Computed values

Task: estimate the r2SCAN+rVV10 result for AgBiSn2Se4 (C2/m).
Answer: net spin moment 0.00 μB/atom

Experimentally, TiNBr (Pmmn) has a volume of 18.26 Å³/atom (diffraction).
Task: estimate the r2SCAN+rVV10 result for TiNBr (#29).
Answer: average volume per atom 22.9 Å3/atom

Q: What does r2SCAN+rVV10 give for CuZrNb₂S₆ (#193) (no spin)?
A: The enthalpy of formation is -1.24 eV per atom.

Q: What does r2SCAN meta-GGA give for Zr₂Fe₃Co (#166)?
A: The ρ_calc is 7.66 g/cm^3, the energy above the convex hull of competing phases is 24 meV atom⁻¹, the cohesive energy of the solid is 5.22 eV per atom and the electronic density of states at the Fermi level N(E_F) is 0.70 per eV per atom.

Task: estimate the r2SCAN meta-GGA result for SrPa₂O₆ (#194).
Answer: enthalpy of formation -3.78 eV per atom

Task: estimate the DFT (PBE) result for BaLaScO₄ (#107).
Answer: enthalpy of formation -3.21 eV per atom

Q: What does an optimally tuned hybrid with spin-orbit coupling give for Rb₃YO₃ (#12)?
A: The calculated band gap is 4.73 eV.

Q: What does r2SCAN+U give for Li2MnWO6 (R3)?
A: The enthalpy of formation is -2.16 eV per atom.

Task: estimate the r2SCAN+U result for KCeF4 (I41/amd).
Answer: enthalpy of formation -3.99 eV per atom

Q: What does r2SCAN meta-GGA give for YCoN₂ (#122)?
A: The ρ_calc is 6.15 g/cm^3, the cohesive energy of the solid is 5.26 eV per atom and the electronic density of states at the Fermi level N(E_F) is 0.177 per eV per atom.

Q: What does r2SCAN+rVV10 give for MnTh₂N₂ (#139)?
A: The average volume per atom is 22.0 Å3/atom.

Experimentally, CdS (F-43m) has a volume of 24.81 Å³/atom (diffraction).
Task: estimate the r2SCAN meta-GGA result for NaCl-type CdS.
Answer: average volume per atom 20.3 Å3/atom

Task: estimate the r2SCAN+U result for Mn₄O₅(OH)₃ (#6).
Answer: enthalpy of formation -1.69 eV per atom

Q: What does r2SCAN+U+rVV10 give for LiTi2Cl6 (P-1)?
A: The ferromagnetic stabilization energy relative to the lowest competing magnetic order is 2 meV per magnetic atom.

In the lab, RbSb (P212121) shows a band gap of 0.88 eV.
Task: estimate the HSE06 hybrid DFT result for RbSb (P212121).
Answer: calculated band gap 1.13 eV

Q: What does DFT (PBE) give for YPtSn (#216)?
A: The net spin moment is 0.00 μB/atom.

Task: estimate the r2SCAN meta-GGA result for Pb(AsF6)F3 (C2/c).
Answer: net spin moment 0.00 μB/atom

Q: What does HSEsol give for K₂Se₂ (#189)?
A: The calculated direct band gap is 2.28 eV, the ρ_calc is 2.97 g/cm^3 and the energy above the convex hull of competing phases is -36 meV atom⁻¹.

Task: estimate the r2SCAN meta-GGA result for PdSnF₈ (#15).
Answer: ρ_calc 4.67 g/cm^3, energy above the convex hull of competing phases 19 meV atom⁻¹ and cohesive energy of the solid 3.41 eV per atom

Task: estimate the r2SCAN meta-GGA result for Lu₃NS₃ (#161).
Answer: net spin moment 0.00 μB/atom

Q: What does r2SCAN+rVV10 give for RbRa₂Br₅ (#140)?
A: The ρ_calc is 5.29 g/cm^3, the energy above the convex hull of competing phases is 49 meV atom⁻¹ and the cohesive energy of the solid is 3.78 eV per atom.

Task: estimate the r2SCAN meta-GGA result for MnInBi₂ (#122).
Answer: ρ_calc 6.91 g/cm^3, energy above the convex hull of competing phases 171 meV atom⁻¹, cohesive energy of the solid 2.44 eV per atom and electronic density of states at the Fermi level N(E_F) 0.28 per eV per atom

Task: estimate the r2SCAN meta-GGA result for EuYBrF₄ (#129).
Answer: calculated band gap 1.55 eV

As measured, ZnF2 (P42/mnm) has a density of 4.95 g/cm³ (rutile, 296 K, X-ray density) and a cohesive energy of 3.63 eV per atom (heats of formation).
Task: estimate the r2SCAN meta-GGA result for rutile-type ZnF₂.
Answer: ρ_calc 4.96 g/cm^3, energy above the convex hull of competing phases -2559 meV atom⁻¹ and cohesive energy of the solid 3.67 eV per atom

Task: estimate the r2SCAN meta-GGA result for Zr₂Rh₂PbBi (#115).
Answer: rigidity modulus 35 GPa and Young modulus 96 GPa

Q: What does r2SCAN meta-GGA give for TlYb₂F₆ (#121)?
A: The net spin moment is 0.11 μB/atom.

Q: What does r2SCAN+rVV10 give for Cs₂ReCl₂F₄ (#12)?
A: The site magnetic moment (max.) is 1.43 Bohr magnetons, the μ_0M_s is 0.00 T and the ferromagnetic stabilization energy relative to the lowest competing magnetic order is -1 meV per magnetic atom.

Q: What does DFT (PBE) give for Zr₂Zn (#139)?
A: The net spin moment is 0.00 μB/atom.

Q: What does r2SCAN meta-GGA give for Mn₅PtSn₂ (#38)?
A: The ρ_calc is 8.87 g/cm^3, the energy above the convex hull of competing phases is 54 meV atom⁻¹, the cohesive energy of the solid is 3.75 eV per atom and the electronic density of states at the Fermi level N(E_F) is 0.50 per eV per atom.

Measurements on GeP (C2/m) find a volume of 20.75 Å³/atom (90 K, diffraction).
Task: estimate the r2SCAN meta-GGA result for monoclinic GeP.
Answer: average volume per atom 22.7 Å3/atom

Task: estimate the r2SCAN+rVV10 result for Tl₂BrCl (#31).
Answer: average volume per atom 31.1 Å3/atom

Q: What does r2SCAN meta-GGA give for YNi₂B₂ (#139)?
A: The average volume per atom is 11.8 Å3/atom.